Calculated properties

At the optB86b-vdW level, dimorphite (As₄S₃) shows a polycrystalline shear modulus G of 5.96 GPa, a Young's modulus (isotropic average) of 15.1 GPa, a ν_iso of 0.263, a C11 of 18.1 GPa, a C12 of 7.5 GPa and a C13 of 6.7 GPa.

At the HSEsol level, Na2Ga2GeS6 in Fdd2 shows a theoretical E_g (direct) of 3.88 eV. Experiment gives it a band gap of 3.1 eV (orthorhombic).

At the r²SCANh level, TiOBr in Pmmn (on the r2SCAN+U+rVV10 structure) shows a theoretical band gap E_g of 1.54 eV. Measurements on it find a band gap of 1.65 eV.

According to PBEsol, Ag2MoO4 in Fd-3m has a clamped-ion dielectric permittivity ε(∞) of 5.66.

At the optB88-vdW level, Ti₃O₅(OH)₂ in C2/m shows an a-axis lattice constant of 15.973 angstrom, a unit-cell parameter b of 3.742 angstrom, a cell parameter along the c axis of 9.484 angstrom and a crystallographic angle β of 98.51 degrees.

At the PBEsol level, rock-salt SrSe shows an a-axis lattice constant of 6.198 angstrom. As measured, it has a = 6.246 Å (rock salt).

According to PBE+D3, ErFeO₃ orthoferrite has a ΔH_f of -2.51 eV per atom. When ErFeO3 (Pnma) is measured, the formation enthalpy is -1397 kJ/mol (compiled experimental thermochemistry).

According to HSE06+D3, Li₂WO₃(TeO₃) in P2₁/c has an a-axis lattice constant of 5.320 angstrom, a unit-cell parameter b of 12.744 angstrom, a cell parameter along the c axis of 8.388 angstrom and a crystallographic angle β of 125.13 degrees.

At the MS2 level, sillenite-type Bi₁₂SiO₂₀ shows an atomic volume of 15.5 Å^3/atom. In the lab, it shows a volume of 15.63 Å³/atom (diffraction).

According to PBE, LuIr₂ in Fd-3m has an a-axis lattice constant of 7.520 angstrom. As measured, it has a = 7.443 Å (C15).

According to PBEsol, orthorhombic GdAlO₃ (remark: of the electrons alone, at long wavelengths, on the crystal relaxed again in that) has a birefringence magnitude of 0.0339.

According to LDA, orthorhombic BiTaO₄ has an a-axis lattice constant of 5.596 angstrom, a unit-cell parameter b of 11.638 angstrom and a cell parameter along the c axis of 4.921 angstrom. Experiment gives BiTaO4 (Pnna) a = 5.638, b = 11.773, c = 4.961 Å (diffraction, on the paper's own axes).

According to vdW-DF3-opt2, IrGe in Pnma has a ΔH_f of -0.28 eV per atom. When IrGe (Pnma) is measured, the formation enthalpy is -66.2 kJ/mol (by direct synthesis calorimetry).

According to optB86b-vdW, rock-salt EuTe in Fm-3m has a longitudinal sound velocity of 3.23 km/s, a v_T of 1.93 km/s and a Θ_D of 189 K. In experiments on it, the Debye temperature is 134 K (NaCl type, 298 K, diffraction, X-ray Debye-Waller factors).

According to r²SCANh, β-AgI in P63mc has an a-axis lattice constant of 4.659 angstrom and a cell parameter along the c axis of 7.601 angstrom. Measurements on AgI (P63mc) find a = 4.58, c = 7.49 Å (wurtzite, 93 K).

According to HSE06+D3, triclinic CuWO₄ has a polycrystalline shear modulus G of 62.7 GPa, a Young's modulus (isotropic average) of 162 GPa, a ν_iso of 0.293, a C11 of 209 GPa, a C12 of 116 GPa and a C13 of 114 GPa.